First-principles data

triclinic Cr5(PO4)4 [P-1]
functional: r2SCAN+U
density: 3.55 g/cm³
energy above competing phases: 45 meV/atom

orthorhombic MoAl3 [Immm]
functional: DFT-r2SCAN
net magnetic moment: 0.00 μB/atom

Hf3Al3C5 [P63/mmc]
functional: DFT-r2SCAN
bulk modulus: 213 GPa

monoclinic Zr2Te3 (010) [C2/m]
functional: DFT-r2SCAN
work function: 4.35 eV

monoclinic LaNb7O12 [P2_1/c]
functional: r2SCAN+rVV10
formation energy: -2.84 eV/atom

delafossite CuScO2 [R-3m], temperature: 300, mass of: Cu, mass: 32.0
functional: Boltzmann equation in r2SCAN, with Cu's mass set to 32
mean lattice thermal conductivity at 300 K by the Boltzmann equation in r2SCAN, with one element's mass changed: 26.33 W/(m K)
lattice thermal conductivity in its best direction at 300 K by the Boltzmann equation in r2SCAN, with one element's mass changed: 33.26 W/(m K)
lattice thermal conductivity in its worst direction at 300 K by the Boltzmann equation in r2SCAN, with one element's mass changed: 22.86 W/(m K)
ratio of the best direction's lattice thermal conductivity to the worst's at 300 K by the Boltzmann equation in r2SCAN, with one element's mass changed: 1.46
mean lattice thermal conductivity with one isotope of each element at 300 K by the Boltzmann equation in r2SCAN, with one element's mass changed: 26.63 W/(m K)
mean width of the phonons, as a share of their frequency, at 300 K by the Boltzmann equation in r2SCAN, with one element's mass changed: 1.68 %

Cu3NbTe3S [R3m], temperature: 300, mass of: S, mass: 127.6
functional: Boltzmann equation in r2SCAN, with S's mass set to 127.6
share of the lattice thermal conductivity that is tunnelling between modes at 300 K by the Boltzmann equation in r2SCAN, with one element's mass changed: 1.13 %
share of the heat-carrying phonons' scattering that is by four-phonon collisions at 300 K by the Boltzmann equation in r2SCAN, with one element's mass changed: 9.4 %
free path beyond which half of the heat is carried at 300 K by the Boltzmann equation in r2SCAN, with one element's mass changed: 57.8 nm
lattice thermal conductivity along a at 300 K by the Boltzmann equation in r2SCAN, with one element's mass changed: 4.51 W/(m K)
lattice thermal conductivity along b at 300 K by the Boltzmann equation in r2SCAN, with one element's mass changed: 4.51 W/(m K)
lattice thermal conductivity along c at 300 K by the Boltzmann equation in r2SCAN, with one element's mass changed: 4.24 W/(m K)

chalcopyrite GaAs0.5P0.5 [I-42d]
functional: HSE06+D3
volume: 20.8 Å³/atom

hexagonal Cr4ZnGaC2 [P-6m2]
functional: DFT-PBEsol
bulk modulus: 202 GPa

tetragonal Zr2Nb2Rh [I4/mmm]
functional: DFT-PBEsol
bulk modulus: 160 GPa

Zr8C2N3 [C2/m]
functional: linear response in r2SCAN
electron-phonon coupling λ: 0.47

chalcopyrite AgGaSe2 [I-42d]
functional: DFT-HSE06
calculated least direct gap: 1.40 eV
calculated band gap with spin-orbit coupling: 1.35 eV
measured: band gap = 1.8 eV (chalcopyrite, 298 K, direct), band gap = 1.8 eV (powder, optical band gap)

orthorhombic LiMg2Ag2 [Cmcm]
functional: DFT-r2SCAN
root-mean-square Fermi velocity: 10.58 10⁵ m/s
plasma frequency along a: 7.29 eV
plasma frequency along b: 6.76 eV
plasma frequency along c: 7.48 eV

orthorhombic Fe5Pt (110) [Cmmm]
functional: DFT-r2SCAN
surface energy: 2.45 J/m2

ThCr2Si2-type LaCo2Si2
functional: DFT-r2SCAN
chroma C*: 6
lightness L*: 71.8
redness a*: -4
yellowness b*: 4
least plasma energy over polarisations: 2.36 eV
ratio of the second-greatest to the greatest of the three principal plasma energies: 0.96

tetragonal CuHg2BSe4 [I-42m]
functional: DFT-r2SCAN
volume: 22.7 Å³/atom

Sr4CdTl3 [I4/mmm]
functional: DFT-PBEsol
density: 6.94 g/cm³
energy above competing phases: -1 meV/atom
states at Fermi level: 0.60 per eV per atom

cubic Sc3SnB [Pm-3m]
functional: the Boltzmann equation for a metal (on r2SCAN's electron-phonon coupling, with PBEsol's spin-orbit correction)
mean free path of electrons at 300 K: 11.2 nm
phonon-limited resistivity at 300 K: 59.34 μΩ cm
resistivity at 300 K of a square wire 8 nm wide in r2SCAN, with any correction for spin-orbit coupling: 133.2 μΩ cm
Drude lifetime of the electrons at 300 K in r2SCAN, with any correction for spin-orbit coupling: 36.6 fs
ratio of the highest to the lowest resistivity by direction in r2SCAN, with any correction for spin-orbit coupling: 1.00
phonon-limited resistivity at 300 K along the best direction in r2SCAN, with any correction for spin-orbit coupling: 59.34 μΩ cm

rhombohedral LiSr2Ge [R3m]
functional: Meep, on r2SCAN
wire-grid extinction ratio at 365 nm: 12.9 dB
wire-grid transmittance at 365 nm: 58 %

tetragonal Ti2Nb3 [I4/mmm]
functional: DFT-PBEsol
volume: 17.0 Å³/atom

cristobalite-type BPO4 [I-4]
functional: G0W0@r2SCAN, before the exciton
calculated band gap by G0W0, before the exciton: 11.34 eV

ScMg2Sn [I4/mmm]
functional: r2SCAN+rVV10
largest atomic moment: 0.28 μB
magnetisation: 0.09 T
size of the spin polarisation at Fermi level: 30 %

zircon-type TbAsO4
functional: DFT-r2SCAN
density: 6.23 g/cm³
energy above competing phases: -236 meV/atom

cubic Th [Fm-3m]
functional: DFT-r2SCAN
shear modulus: 41 GPa
Young's modulus: 99 GPa
measured: shear modulus = 28.3 GPa (fcc, 298 K), Young's modulus = 74.5 GPa (fcc)